Calculated properties

Task: estimate the DFT-r2SCAN result for Sc2Se(10-11) (P63/mmc) (d_slab = 8.9 Å).
Answer: work function Φ 3.35 eV

Task: estimate the PET-OMat-S (machine-learned potential) result for Ga2PtIrBa (P4/nmm).
Answer: formation energy -0.64 eV/atom

Task: estimate the r²SCAN+D3(BJ) result for CaY2As2 (P4/mbm).
Answer: theoretical band gap 0.00 eV

Task: estimate the r²SCAN+SOC result for a neutral Ba vacancy in InAg2BaSe4 (I-42m) (supercell of 32 atoms) (remark: doubtful: the average over energy may be far from the value at the Fermi level itself, and can even change the other way).
Answer: near-Fermi-level density of states (DOS, window half-width ≈ 0.4 eV) 0.361 states/eV per atom

Task: estimate the DFT-PBEsol result for the (100) surface of CeTeCl (P4/nmm) (4.4 Å film).
Answer: magnetic moment per atom 0.33 μB per atom

Q: What does DFT-PBEsol give for Au14MnGe (Amm2)?
A: The unit-cell edge length a is 9.359 Å, the b-axis length is 5.812 Å and the unit-cell parameter c is 9.942 Å.

Task: estimate the DFT-HSE06 result for Al3Ni2Mn (P4/mmm) (remark: doubtful: it includes the strain energy of another functional's geometry).
Answer: formation energy -0.48 eV/atom

Q: What does N12 give for GaCu2AgSc4(10-10) (R-3m) (d_slab = 6.7 Å)?
A: The work function Φ is 3.04 eV.

Task: estimate the HSE12s result for YC(010) (C2/m) (d_slab = 5.2 Å) (remark: doubtful: it includes the strain energy of another functional's geometry).
Answer: surface energy σ 1.41 J/m2

Task: estimate the B1WC result for Ca4LiB3N6 (Im-3m).
Answer: theoretical largest spacing between adjacent energy levels near the Fermi level 3.256 eV and theoretical occupied-unoccupied gap 3.256 eV

Task: estimate the r²SCAN+rVV10 result for Ga substituting for Zn (site 2 of 2) in Zn2SiO4 (R-3) (1 in 12).
Answer: theoretical largest spacing between adjacent energy levels near the Fermi level 3.300 eV and theoretical occupied-unoccupied gap 0.000 eV
Experiment gives undoped Zn2SiO4 (willemite, R-3) a band gap of 5.4 eV.

Q: What does DFT-PBEsol give for PtCoY2C (P4/mmm)?
A: The near-Fermi-level density of states (DOS, window half-width ≈ 0.4 eV) is 0.489 states/eV per atom.

Q: What does DFT-HSE06 give for GaAlMg5Ca (C2/c)?
A: The atomic volume is 23.7 Å³/atom.

Task: estimate the DFT-r2SCAN result for AgHS (C2/m).
Answer: unit-cell edge length a 7.616 Å, b-axis length 4.391 Å and unit-cell parameter c 6.120 Å

Task: estimate the TASK result for CaSrGe(110) (F-43m) (d_slab = 13.0 Å).
Answer: E_vac − E_VBM 2.81 eV

Task: estimate the DFT (LDA) result for In substituting for Au in MgAu2Sn (P4/mmm) (1 in 16).
Answer: near-Fermi-level density of states (DOS, window half-width ≈ 0.4 eV) 0.328 states/eV per atom

Q: What does MS-PBEl give for Zn2Ca3Sr2 (P-1)?
A: The near-Fermi-level density of states (DOS, window half-width ≈ 0.4 eV) is 1.091 states/eV per atom.

Q: What does DFT-r2SCAN give for Hf5Ge3 (P63/mcm)?
A: The near-Fermi-level density of states (DOS, window half-width ≈ 0.4 eV) is 0.454 states/eV per atom.

Q: What does DFT-HSE06 give for α-Co(0001) (P63/mmc) (d_slab = 13.9 Å)?
A: The theoretical band gap is 0.00 eV.
Experiment gives bulk Co (P63/mmc) a band gap of 0 eV (a metal, no gap).

Q: What does SCAN+rVV10 give for a neutral Sb vacancy in AuNiSb (F-43m) (24-atom cell)?
A: The near-Fermi-level density of states (DOS, window half-width ≈ 0.4 eV) is 0.611 states/eV per atom.

Task: estimate the SevenNet-l3i5 (machine-learned potential) result for ordered Li2ZnSi0.5Ge0.5S4 (C2).
Answer: modulus of rigidity (Hill average) 19.37 GPa, Hill-averaged Young's modulus 50.36 GPa, Γ-point frequency of the computational cell's topmost phonon branch 485.2 1/cm, ΔH_mix relative to Li2ZnSiS4 (I-4) and Li2ZnGeS4 (I-4) 0.630 meV atom⁻¹, VRH Poisson's ratio 0.300 and polycrystalline longitudinal elastic wave velocity vl 5.052 km/s

Q: What does DFT-HSE06 give for SnHfS3Se (Imm2)?
A: The theoretical minimum vertical band gap is 0.923 eV and the orientationally averaged effective hole mass (harmonic average) is 0.409 m₀.

Q: What does DFT-HSE06 give for Al2GaIn2B3P8 (P222) (remark: doubtful: it includes the strain energy of another functional's geometry)?
A: The ΔH_mix relative to Ga3Al2B3P8 (P222) and In3Al2B3P8 (P222) is 11.40 meV atom⁻¹.

Task: estimate the DFT-r2SCAN result for a neutral Ru-on-W antisite in WRuO4 (Cmmm) (24-atom cell, from the pure elements).
Answer: E_f 2.41 eV